Calculated properties

HSE06 predicts that PtPdSc2Sb2 in Pm has a calculated electronic band gap of 0.57 eV.

HSE06 predicts that wadsleyite (magnesium orthosilicate) has a calculated electronic band gap of 6.63 eV. In the lab, Mg2SiO4 (Pnma) shows an optical gap of 8.4 eV (optical absorption and reflectivity).

r2SCAN gives LiIO2F2 in Cmcm a calculated electronic band gap of 4.76 eV.

HSE06 gives HgPb4F10 in R-3m a calculated electronic band gap of 3.75 eV.

HSE06 gives BaSr2CaS4 in P2/m a calculated electronic band gap of 3.26 eV.

HSE06 gives V4CrCuO12 in C2 a calculated electronic band gap of 1.41 eV.

HSE06 predicts that MnYbF7 in P21 has a calculated electronic band gap of 4.71 eV.

GW (G0W0@r2SCAN) predicts that Ba3Te2O9 in P63/mmc has a calculated electronic band gap of 5.28 eV.

HSE06 predicts that SrK4P2S8 in Ibam has a calculated electronic band gap of 4.04 eV.

HSE06 predicts that Ti2Mg2BaO7 in Imm2 has a calculated electronic band gap of 3.84 eV.

HSE06 gives Cr4OF11 in P-1 a calculated electronic band gap of 2.69 eV.

r2SCAN predicts that V4TiTlS8 in C2/m has a calculated electronic band gap of 0.00 eV.

HSE06 predicts that PtH2Cl6 in C2/c has a calculated electronic band gap of 2.87 eV.

r2SCAN gives Cm2ReO5 in I4/m a calculated electronic band gap of 1.25 eV.

HSE06 predicts that Bi2PbK2O6 in C2/m has a calculated electronic band gap of 2.55 eV.

GW (G0W0@r2SCAN) predicts that YAB (YAl3(BO3)4) in R32 has a calculated electronic band gap of 8.91 eV. Measurements on YAl3(BO3)4 (R32) find an optical gap of 7.29 eV (vacuum-ultraviolet transmission cutoff).

r2SCAN gives Zn6La5Ba in Cmmm a calculated electronic band gap of 0.00 eV.

r2SCAN predicts that NbRhZn in Imm2 has a calculated electronic band gap of 0.00 eV.

r2SCAN+rVV10 predicts that HgN2Br2 in C2/m has a calculated electronic band gap of 3.17 eV.

r2SCAN gives Ga2In5Sr in Immm a calculated electronic band gap of 0.00 eV.

HSE06 gives C4H20MnN4O18V6 in P-1 a calculated electronic band gap of 2.85 eV.

GW (G0W0@r2SCAN) predicts that indium(III) fluoride in R-3c has a calculated electronic band gap of 8.56 eV. In experiments on it, the band gap is 8.2 eV.

HSE06 predicts that Cs3Tb2DyTe6 in C2/m (remark: 4f levels left out) has a calculated electronic band gap of 1.88 eV.

HSE06 predicts that GaN in P42/mnm has a calculated electronic band gap of 3.19 eV. In experiments on GaN (2H, P63mc), the band gap is 3.39 eV (direct).

HSE06 predicts that CsAuI2Cl in I4/mmm has a calculated electronic band gap of 0.82 eV.

r2SCAN gives GaPtScSi in C2/m a calculated electronic band gap of 0.00 eV.

r2SCAN gives RbK2PtO4 in I-4m2 a calculated electronic band gap of 0.90 eV.

r2SCAN gives Hf2Ta4Ga3C3 in C2/c a calculated electronic band gap of 0.00 eV.

HSE06 predicts that BaZnSe2O6 in P21/c has a calculated electronic band gap of 5.24 eV. Experiment gives BaZnSe2O6 (phase not stated) an optical gap of 3.8 eV (monoclinic).

HSE06 gives NpMgS3 in P21/m a calculated electronic band gap of 1.15 eV.

HSE06 gives RuAg3Cl8 in R-3m a calculated electronic band gap of 0.07 eV.

HSE06 gives CeTiO3Br in C2/m a calculated electronic band gap of 2.58 eV.